MgTiRhTl in F-43m; LAK; cell volume per atom: 17.7 Å3/atom
NBrCl in P-1; vdW-DF-cx; cell volume per atom: 24.2 Å3/atom
Nb3MoCN2 in Immm; r²SCAN+rVV10; cell volume per atom: 11.7 Å3/atom
Pt2Mo-type VNi2 in Immm; vdW-DF3-opt1; cell volume per atom: 11.0 Å3/atom [experiment: volume = 11.57 Å³/atom (diffraction)]